When unstrained SnO2 (P42/mnm) is measured, the volume is 11.91 Å³/atom (diffraction). According to PBE, SnO2 (P3121) (+0.5% biaxial strain in the (10-10) plane) has a volume of 18.5 Å³ per atom.
According to PBE, Sn2SSe (R-3m) has a volume of 26.7 Å³ per atom.